DFT results

alpha-Sr2CrO4 (space group #139); LDA; atomic volume: 12.3 Å³/atom [expt.: Sr2CrO4 (Pna21): volume = 14.80 Å³/atom (diffraction)]
orthorhombic Rh5Ge3 (space group #55); MACE-MPA-0 (machine-learned potential); atomic volume: 14.4 Å³/atom
tetragonal Ru4Co5 (space group #139); GGA-PBEsol; atomic volume: 11.5 Å³/atom
tetragonal YLu3Cu4C4 (space group #121); r²SCAN; atomic volume: 15.0 Å³/atom
monoclinic Ba2BiSb3O8 (space group #8); r2SCAN+D3(BJ); atomic volume: 20.3 Å³/atom
monoclinic In4AlP2As3 (space group #8); r²SCAN; atomic volume: 26.1 Å³/atom
rhombohedral HfFeNi4 (space group #160); HSE; atomic volume: 12.8 Å³/atom
Al2InAs3 (space group Cmc21); PET-OMat-S (machine-learned potential); atomic volume: 25.3 Å³/atom